L12 MnNi3, Mo_Ni, x_Mo = 16.7%
functional: PBEsol+DMFT
largest lasting moment of a d shell in the paramagnet: 2.793 μB
largest instantaneous moment of a d shell: 3.162 μB

LiZrPdAl [F-43m, cubic], Y_Zr, substitution level 1/8
functional: r²SCAN+SOC
substitution energy: 0.40 eV

GaAlBN3 [Cc, monoclinic], V_Al^{0}, 36-atom supercell
functional: HSE06
theoretical widest gap near the Fermi level: 2.740 eV
theoretical gap between filled and empty levels: 0.716 eV
net spin moment of the cell: 3 μB
largest spin moment on one atom: 0.571 μB

Cu2HfSe2Te [C2/m], (110) surface, 11.5 Å film
functional: vdW-DF2
ionization potential: 5.61 eV

Zn2OSe [I-42d, tetragonal]
functional: PBEsol+D3(BJ)
theoretical band gap: 0.54 eV

ZrS3 [P2_1/m, monoclinic], free-standing 2D crystal, 1L nanosheet
functional: HSE06+D3
theoretical band gap: 2.03 eV
lab value: bulk ZrS3 (P21/m): band gap 2.0 eV (roughly, at an unstated temperature)

LaTi2Rh2(100) slab [I4/mmm, tetragonal], 8.5 Å thick film
functional: TM
work function: 3.67 eV

MgCN2 [Pnma, orthorhombic], S_N (site 2 of 2), substitution level 1/16
functional: HSE06
substitution energy: 3.23 eV

Hf4S3Se3Te2 [Cm]
functional: optB86b-vdW
remark: doubtful
density of states within about 0.4 eV of the Fermi level: 0.184 states/eV per atom

La3SO3 [R-3]
functional: DD-RSH-CAM
theoretical widest gap near the Fermi level: 3.043 eV
theoretical gap between filled and empty levels: 1.072 eV

RuNi3Si2 [Pmc2_1, orthorhombic]
functional: r²SCAN
volume: 11.5 Å³/atom

TiNb5Mo6 [Immm], (001) surface, 6.8 Å film
functional: HISS
remark: doubtful: it includes the strain energy of another functional's geometry
surface energy: 3.04 J/m2

SiGe [P-1, triclinic], V_Ge^{0} (next to 2 Ge and 2 Si), 32-atom supercell
functional: PBEsol
mean outward shift of the defect site's first shell of neighbours: -0.357 Å
largest shift of a host atom: 0.420 Å

Ta2CuPtPd12 [I4/mmm, tetragonal]
functional: r²SCAN+SOC
remark: doubtful: it includes the strain energy of another functional's geometry
formation energy: -0.33 eV/atom

Cs2ZnF5 [P4/mmm, tetragonal], V_F^{0} (5-fold site), relative to the pure elements, supercell of 32 atoms
functional: HSE06
remark: doubtful: it includes the strain energy of another functional's geometry
formation energy: -0.45 eV

CsYCdBr6 [P312], (11-20) surface, 7.2 Å film
functional: optB88-vdW
remark: doubtful: it includes the strain energy of another functional's geometry
surface energy: 0.19 J/m2

RbGaPH [P3m1], Cs substituting for Rb, 1 in 9
functional: r²SCAN+SOC
substitution energy: 0.11 eV

Au4GaSnSb2(100) slab [I4/mmm, tetragonal], 14.0 Å thick film
functional: PET-MAD-S 1.6 (machine-learned potential)
surface energy: 0.37 J/m2

InGa4NAs4 [Cm, monoclinic], In_Ga^{0} (site 1 of 4), 30-atom supercell
functional: HSE06
theoretical gap between filled and empty levels: 0.099 eV

Cs2RbI3 [Immm], (100) surface, 5.3 Å film
functional: HSE12s
ionization potential: 6.06 eV

NpB6 [P4/mmm, tetragonal], V_B^{0} (site 1 of 2), 28-atom supercell, B-rich conditions
functional: BEEF-vdW
remark: doubtful: it includes the strain energy of another functional's geometry
formation energy: 2.77 eV

Hf5TiN6 [P-6m2], Bi substituting for Hf (site 3 of 3), 1 in 20
functional: PBEsol
substitution energy: 7.08 eV

Bi3SbSe4Cl4 [Cm, monoclinic]
functional: rVV10
bulk modulus: 24 GPa

Cd3Hg2S4Se(100) slab [I-4m2, tetragonal], 8.3 Å thick film
functional: HSE06
electron affinity: 4.32 eV